crystal; symmetry; system; experiment; theory; remark; result
La2Pd4ZnAl3; C222; neutral La vacancy, 30-atom cell, from the pure elements; -; PBEsol; -; defect formation energy 3.69 eV
Ti4Co16Cu3Ni; P-43m; -; -; PET-OMat-S (machine-learned potential); -; "transverse acoustic velocity v_T in polycrystalline form 3.014 km/s; Θ_D (elastic) 437.9 K"
CuInTe2; I-42d; Bi substituting for Cu, 1 in 8; undoped CuInTe2 (I-42d): band gap 0.95 eV; r2SCAN; -; "theoretical largest gap near E_F 0.292 eV; theoretical energy gap between occupied and unoccupied states 0.000 eV"
Tl₂PbHfSe₄; C2/c, monoclinic; Tl_Pb⁰, 32-atom supercell, elemental reference states; -; TM; doubtful: it includes the strain energy of another functional's geometry; defect formation energy 0.92 eV
MgMnZn₆; Amm2, orthorhombic; -; -; PBEsol; -; cell volume per atom 14.3 Å³ per atom
NbMnAs; P6̄2m, hexagonal; (101̄0) facet, 22.3 Å thick film; -; HSE06; "not the ground state; doubtful"; electron work function 3.90 eV
Sb₂STe₂; Pm, monoclinic; -; -; MACE-MPA-0+D3(BJ) (machine-learned potential); -; lowest Γ-point phonon frequency excluding acoustic modes (imaginary reported as negative) 48.10 1/cm
ADP (H₆PNO₄); I4̄2d, tetragonal; Sb_P, 1 out of 4; undoped H6PNO4 (I-42d): optical gap 6.8 eV (approximate one-photon absorption edge); mBEEF; -; "theoretical largest gap near E_F 3.656 eV; theoretical energy gap between occupied and unoccupied states 3.656 eV"